Computed values

We ran DFT-PBE on TaMo2CN2 (#156) (remark: doubtful: it includes the strain energy of another functional's geometry) and found that its formation energy is -0.50 eV per atom.

We ran MACE-MPA-0 (machine-learned potential) on α-Ta2C (P-3m1) (+3% uniaxial strain along [0001]) and found that its volume is 14.0 Å³ per atom. Experimentally, unstrained Ta2C (P-3m1) has a volume of 13.77 Å³/atom (293 K, diffraction).